Benchmark for layered double perovskite Cs4MnSb2Cl12

Band gap. Calculations give 2.78 eV with r2SCAN+U+rVV10. Measurements give 2.98 eV (<111> layered vacancy-ordered double perovskite, powder, UV-vis absorption).